[PET-OMAD-S (machine-learned potential)] Cu₆ZnGa (P-6m2): lowest optical phonon frequency at Γ (imaginary shown as negative) = 104.4 cm-1
[PET-OMat-S (machine-learned potential)] SrPtSn₃ (I4mm): lowest optical phonon frequency at Γ (imaginary shown as negative) = 50.29 cm-1
[evGW0@r²SCAN] CsAgCdS₂ (I-4m2): calculated smallest valence-to-conduction band gap at the same k-point = 2.333 eV, 50th-percentile optical transition energy = 7.280 eV [experiment: CsAgCdS2 (alloy, I4/mmm): band gap = 2.42 eV (diffuse reflectance)]
[HSE06] Ag₂CdGeS₃Te (Pm): density = 5.103 g/cm³, nearest-neighbor distance averaged over all atoms = 2.395 Å, a-axis lattice constant = 6.983 Å, unit-cell parameter b = 8.444 Å, c-axis lattice parameter = 7.179 Å, cell angle beta (conventional cell) = 106.2 degrees
[rev-vdW-DF2] BaIn2O4 (R-3m) (remark: doubtful): hole eff. mass (directional harmonic avg.) = 2.716 m_e
[PET-MAD-S 1.6 (machine-learned potential)] TaPt₆Pb (Amm2), +0.5% biaxial strain in the (100) plane: strain energy = 0.580 meV per atom, direction-averaged in-plane stress σ_ip (positive for tension) = 1.126 GPa
[rev-vdW-DF2] orthorhombic GeTe, at 4 GPa (remark: doubtful): optical constant n at 589 nm = 2.733, absorption index k at 589 nm = 6.686 [experiment: GeTe (R3m) at ambient pressure: refractive index = 6 (polycrystal, 298 K, zero-frequency limit, electronic part only)]
[HSE06] beta-TeO₃, -1.6% uniaxial strain along [0001]: average transverse strain = 0.727 %
[r²SCAN+rVV10] CdNi₂ (Pnma): DOS near E_F (about ±0.4 eV) = 0.933 states/eV per atom, DOS spin polarization near E_F = -37.20 %, largest local spin magnetic moment μ_spin = 0.269 μ_B
[r2SCAN] CsBe₄Sb₃ (P4/mmm): elastic stiffness coefficient c33 = 55.02 GPa, elastic stiffness coefficient c44 = 23.17 GPa, Poisson's ratio (Voigt–Reuss–Hill average) = 0.256, polycrystalline longitudinal sound velocity = 3.745 km/s, polycrystalline transverse sound velocity = 2.144 km/s, elastic Debye temperature θ_D = 247.3 K
[PBEsol] MnFe5CoNi (Immm), +1.5% biaxial strain in the (001) plane: a-axis lattice constant = 5.633 Å, unit-cell parameter b = 5.706 Å, c-axis lattice parameter = 5.523 Å, density = 8.452 g/cm³, nearest-neighbor distance averaged over all atoms = 2.434 Å, d_min(Fe–first shell) = 2.434 Å
[SCAN] TlInS (C2/m): DOS near E_F (about ±0.2 eV) = 0.110 states/eV per atom
[HSE06] La₄Y₂C₃Se₃ (C2/m): average volume per atom = 23 Å³ per atom
[r2SCAN] CoPt₄Ni₃Si₄ (Pm), +3% biaxial strain in the (001) plane: DOS near E_F (about ±0.4 eV) = 0.334 states/eV per atom, strain energy = 19.24 meV per atom, direction-averaged in-plane stress σ_ip (positive for tension) = 7.826 GPa
[PBEsol] Ta₂MnPd₉ (I4/mmm), -1.2% uniaxial strain along [100] (remark: not the ground state): magnetic moment = 0.4 μB per atom
[PBEsol] Fe₃AlSn₂ (P6/mmm): polycrystalline longitudinal sound velocity = 5.516 km/s, polycrystalline transverse sound velocity = 3.059 km/s, elastic Debye temperature θ_D = 400.6 K